First-principles data

compound, symmetry, case, experiment, theory, remark, calculated band gap Eg [eV]
Co2C, Pnnm, "(100) surface, 10.8 Å film", -, r²SCAN, -, 0.00
magnesium zinc oxide Mg₄ZnO₅, C2/m, "(100) slab, 4.3 Å film", -, PBEsol, -, 0.46
titanium zirconium oxide TiZrO₄, P2₁, -, "TiZrO4 (alloy, Pbcn): band gap = 3.65 eV (diffuse reflectance at room temperature)", GW (G0W0 from PBE), -, 4.11
Hf₂ZrCN₂, Imm2, "(010) slab, 9.2 Å film", -, PBE, -, 0.00
baddeleyite-type NbNO, -, -, "NbNO (P21/c): optical gap = 2.1 eV (at an unstated temperature, on a film)", HSE06@PBE, -, 3.05
La₂Hf₂O₇ pyrochlore, -, -, "La2Hf2O7 (pyrochlore, Fd-3m): optical gap = 5.55 eV (film, indirect, annealed at 950 C, transmittance Tauc plot)", HSEsol, -, 6.01
lead tin oxide PbSn₂O₃, P2₁/m, "(010) slab, 7.9 Å film", -, HSE06@PBE, -, 1.55
GeSb₂Te₄, R3m, "atomically thin sheet, 1 layer", -, rev-vdW-DF2, -, 0.38
wurtzite BeO, -, -, band gap = 10.6 eV (wurtzite), HSE06@PBE, -, 9.51
MgZn4S5, I-4, "(100) surface, 17.1 Å film", -, PBEsol, -, 1.59
tungsten molybdenum silicide W₂MoSi₆, C222, "(001) slab, 13.2 Å film", -, HSE06, -, 0.00
cubic ZnS, -, "(110) slab, 11.4 Å film", "bulk ZnS (zincblende, F-43m): band gap = 3.7 eV (300 K)", PBE0@PBE, -, 4.28
CdHgTe2, P-4m2, -, -, revTPSS, doubtful: so small a gap may close between the k-points, 0.08
α-cristobalite SiO₂, -, "(001) slab, 7.1 Å film", "bulk SiO2 (amorphous, fused silica): band gap = 9.0 eV (298 K)", PBE0@PBE, -, 6.34
HfZrSe₂Te₂, C2/m, "atomically thin sheet, 1 layer", -, LDA, -, 0.00
ruthenium nickel germanide RuNiGe₂, Pmn2₁, "(100) slab, 9.4 Å film", -, PBE, -, 0.00